KScSn2O6 (P4/mmm), at 8 GPa by MACE-MPA-0+D3(BJ) (machine-learned potential) → volume 12.4 Å^3/atom
IrCo3Si4 (R3, rhombohedral) by DFT (PBE) → incompressibility 225 GPa
Fe2Si5 (P4/mmm), +3% biaxial strain in the (001) plane, other dimensions held by PET-OMAD-S (machine-learned potential) → strain energy per atom 24.99 meV/atom, mean in-plane stress σ∥ (positive = tensile) 9.595 GPa
InAl2P3 (P3m1) by DFT (r2SCAN) → calculated lowest direct bandgap 2.468 eV
Cd2SnO4 (Pbam, orthorhombic) by DFT (PBE) → crystal density 7.357 g/cm^3, average nearest-neighbor distance 2.152 Å, lattice parameter a 5.632 Å, lattice parameter b 10.10 Å, length of lattice vector c 3.233 Å, shortest distance between tin and a neighbouring atom 2.078 Å; vs experimental value: a = 5.546, b = 9.888, c = 3.193 Å (diffraction, on the paper's own axes)
CaTiCd4Sb4 (P2/m, monoclinic) by MACE-MPA-0 (machine-learned potential) → formation energy -0.21 eV per atom
MgCo2V2O8 (C2/m, monoclinic) by PBE+U → magnetic moment 0.46 μB per atom
BaSrZr2O6 (P4/mmm, tetragonal), -3% (001) biaxial strain by DFT-LDA → strain energy per atom 35.10 meV/atom, mean in-plane stress σ∥ (positive = tensile) -14.18 GPa
GdYN2 (P-6m2, hexagonal) by PET-OMat-S (machine-learned potential) → lowest ω_opt(Γ) (< 0 if imaginary) 117.0 cm^-1
YHfC4 (Pmmm), +1% biaxial strain in the (001) plane by DFT (r2SCAN) → DOS within ~0.2 eV of EF 0.194 states/eV per atom
simple cubic Bi (Pm-3m, cubic), under 0.5 GPa by DFT (PBE) → total DOS at the Fermi energy 0.576 states/eV per atom, average Fermi velocity 16.58 10⁵ m/s, G_Hill 16.93 GPa, polycrystalline Young's modulus (Hill) 45.46 GPa, C11 124.4 GPa, C12 10.13 GPa; vs experimental value: Bi (R-3m) at ambient pressure: shear modulus 12 GPa (static), Young's modulus 32 GPa (in tension)
Pb2HfZrO6 (P4/mmm, tetragonal) by DFT (PBEsol) → crystal density 9.228 g/cm^3, average nearest-neighbor distance 2.228 Å, lattice parameter a 5.834 Å, length of lattice vector c 4.125 Å, Zr-site bond length averaged over the 6 nearest neighbours 2.070 Å